Simulation summary

Ti4C3N in R-3m (under biaxial strain of -0.75% in the (0001) plane) was studied in MACE-MPA-0 (machine-learned potential), where its volume equals 9.9 Å³/atom.
Measurements on InCu2Lu (Fm-3m) find a volume of 17.24 Å³/atom (diffraction). Heusler InCu2Lu in Fm-3m was studied in GGA-PBE, where its volume equals 17.7 Å³/atom.
In experiments on unstrained In2Te5 (C2/c), the volume is 35.19 Å³/atom (diffraction). Within DFT-LDA, In2Te5 in I4/m (+2.25% [001] uniaxial strain) is found to have a volume of 33.3 Å³/atom.
A 2D sheet of SbSBr was studied in DFT-LDA, where its E_vac − E_CBM equals 5.51 eV.